compound	symmetry	system	theory	remark	result	experiment
Co3Au3Sn2	P-6m2	-	PET-OMat-S (machine-learned potential)	without LO-TO splitting	highest optical phonon frequency at Γ 215 1/cm	-
ordered RuGe0.25Si0.75	R3	+1.2% equibiaxial strain in (11-20)	DFT-PBEsol	without LO-TO splitting	highest optical phonon frequency at Γ 435 1/cm	-
ZnCdSSe	P3m1	-	Stillinger-Weber (force field)	-	average volume per atom 24 Å³/atom	-
Ga2Al2GeO8	Cm	-	DFT-PBEsol	doubtful	orientationally averaged effective hole mass (harmonic average) 3.506 mₑ	-
HfTe2	P-3m1	-2% equibiaxial strain in (0001)	PBE+D3(BJ)	-	cell parameter a 3.811 Å; c-axis lattice parameter 6.636 Å; density 8.629 g/cm^3; avg. NN distance rNN 2.859 Å; shortest Te nearest-neighbour distance 2.859 Å; maximum distance from Te to its first-shell neighbors 2.859 Å	unstrained HfTe2 (P-3m1): a = 3.951, c = 6.658 Å
AlCoAg2	P4/mmm	at 2 gigapascals	DFT-PBEsol	-	min. optical phonon freq. at Γ (imag. as negative) 96.92 1/cm	-
Sb2SSeTe	R3m	-0.75% equibiaxial strain in (0001)	PET-MAD-S 1.6+D3(BJ) (machine-learned potential)	without LO-TO splitting	highest optical phonon frequency at Γ 213 1/cm	-
Al3Ga4N7	R3m	-	PET-OMat-S (machine-learned potential)	without LO-TO splitting	highest optical phonon frequency at Γ 778 1/cm	-
SnSi6Ge7	C2	-	DFT-r2SCAN	doubtful: it includes the strain energy of another functional's geometry	formation energy from the elements 0.0 eV per atom	-
hexagonal Pd2Ge	P-62m	-	PET-OMat-S (machine-learned potential)	-	average volume per atom 15 Å³/atom	-
InGaAl2O6	Cm	-2% biaxial strain in the (010) plane	DFT-r2SCAN	-	strain energy 9.548 meV atom⁻¹; average in-plane normal stress (+ tensile, − compressive) -7.120 GPa	-
HfWS2Se2	Pm	-	PBE+D3(BJ)	-	formation energy from the elements -0.9 eV per atom	-